Computed values

Y$_{2}$Zn$_{2}$Pb (P4/mbm); vdW-DF3-opt2; theoretical band gap 0.0 eV
ZnCN$_{2}$ (I-42d), (110) surface, 9.3 Å thin film; DFT-HSE06; theoretical band gap 4.6 eV [measured: bulk ZnCN2 (I-42d): band gap = 4.32 eV (indirect gap)]
LaCrF6 (Fm-3m); r2SCAN+rVV10; theoretical widest gap near the Fermi level 3.524 eV; theoretical gap between filled and empty levels 3.524 eV
V$_{3}$Ru$_{5}$ (Pbam), Fe dopant on a vanadium site (8-fold site), 1-in-12 replacement; DFT-r2SCAN; lattice constant a 5.210 Å; lattice constant b 10.05 Å; lattice constant c 4.098 Å; mean distance from the doped site to its 8 nearest neighbours 2.510 Å; change in volume per atom -0.273 %
FeB$_{2}$O$_{4}$ (C2/c), neutral O monovacancy (4-fold site), vs. pure elements, 28 atoms/cell; DFT-HSE06 (remark: not the ground state); defect formation energy 6.7 eV
γ-MnO$_{2}$ (C2/m), (001) surface, 6.0 Å thin film; HISS (remark: not the ground state); ionization potential 9.1 eV
WCo$_{4}$ (I4/m); MS0; theoretical band gap 0.0 eV
Co3NiSiGe (Pmn21), (100) surface, 5.5 Å film; DFT-r2SCAN; net moment 0.8 μB per atom
CdHg$_{3}$Zn$_{4}$S$_{8}$ (P3m1), neutral Hg monovacancy (site 1 of 3), vs. pure elements, 48 atoms/cell; DFT-r2SCAN; defect formation energy 2.3 eV
Zr2N2O (I4/mmm), (100) surface, 8.0 Å film; HISS; electron affinity 1.8 eV
Pd$_{3}$Ni$_{3}$Ag$_{2}$Sn$_{4}$ (P2/m), neutral Pd monovacancy (11-fold site), supercell size: 24 atoms; DFT-HSE06; density of states within about 0.4 eV of the Fermi level 0.267 states/eV per atom
Ti$_{2}$GaC (R3m); DFT-HSE06; energy of formation -0.9 eV per atom